{"formula": "SnSiO4", "sg": "#65", "case": "ε_biax = -0.5% in the (001) plane", "xc": "rigid-ion Morse (force field)", "remark": "without LO-TO splitting", "highest phonon wavenumber at q = 0 (without LO–TO splitting) [cm-1]": 950}
{"formula": "SnGe3", "sg": "#156", "case": "ε_biax = +1% in the (11-20) plane", "xc": "vdW-DF-cx", "average DOS within approximately ±0.2 eV of the Fermi level [states/eV per atom]": 0.074, "strain energy [meV per atom]": 1.978, "mean in-plane stress σ∥ (positive = tensile) [GPa]": 1.120}
{"formula": "ReMoSSe3", "sg": "#156", "xc": "rev-vdW-DF2", "ΔHf [eV atom⁻¹]": -0.47}
{"formula": "Rb2AgInCl6 double perovskite", "sg": "Fm-3m", "case": "-1% biaxial strain in the (001) plane", "xc": "DFT (r2SCAN)", "remark": "doubtful", "hole conductivity effective mass (directional harmonic mean) [m0]": 0.663}
{"formula": "SrLa2HfO6", "sg": "P21/c", "case": "+2.4% shear strain between [001] and [010]", "xc": "DFT (LDA)", "mean nearest-neighbour (NN) spacing [Å]": 2.149, "smallest first-neighbour distance of hafnium [Å]": 2.036, "longest Hf bond length in the first coordination shell [Å]": 2.095}
{"formula": "Sn4S5Se3", "sg": "#156", "case": "(0001)-plane biaxial strain: +2.4%, cell clamped out of plane", "xc": "HSE06@PBE", "theoretical smallest direct gap [eV]": 1.650, "experiment": "unstrained SnS1.25Se0.75 (alloy, P-3m1): optical gap = 1.71 eV (300 K, piezoreflectance)"}
{"formula": "InCu3O2", "sg": "#166", "case": "ε_biax = +2.4% in the (0001) plane", "xc": "DFT (PBEsol)", "lowest Γ-point phonon frequency excluding acoustic modes (imaginary reported as negative) [cm-1]": 71.22}
{"formula": "MoCoSi", "sg": "#38", "case": "uniaxial strain ∥ [001]: +1.5%, transverse dimensions constant", "xc": "DFT (PBEsol)", "theoretical E_gap [eV]": 0.00}
{"formula": "GaAlSb2", "sg": "#115", "xc": "WC", "V/N [Å3/atom]": 28.8}
{"formula": "Sc2GaN3", "sg": "P-3m1", "xc": "MACE-MPA-0 (machine-learned potential)", "lowest Γ-point phonon frequency excluding acoustic modes (imaginary reported as negative) [cm-1]": 104.0}
{"formula": "Pb3SnTi2O9", "sg": "#99", "xc": "DFT (PBE)", "theoretical E_gap [eV]": 1.19}
{"formula": "LaBiAl2O6", "sg": "#225", "case": "keeping the LaYAl2O6 lattice", "xc": "DFT (PBE)", "theoretical E_gap [eV]": 2.14}
{"formula": "PtPd", "sg": "#227", "xc": "PET-MAD-S 1.6 (machine-learned potential)", "ΔHf [eV atom⁻¹]": -0.07}
{"formula": "AlTaTe4", "sg": "P-6m2", "xc": "r2SCAN+rVV10", "average DOS within approximately ±0.4 eV of the Fermi level [states/eV per atom]": 0.637}
{"formula": "SnMgS2", "sg": "#123", "xc": "rVV10", "remark": "without LO-TO splitting", "highest phonon wavenumber at q = 0 (without LO–TO splitting) [cm-1]": 167}
{"formula": "AuAlSe2", "case": "sheet, +1.5% biaxial strain in its plane", "xc": "DFT (PBE)", "remark": "doubtful", "E_vac − E_VBM [eV]": 5.32}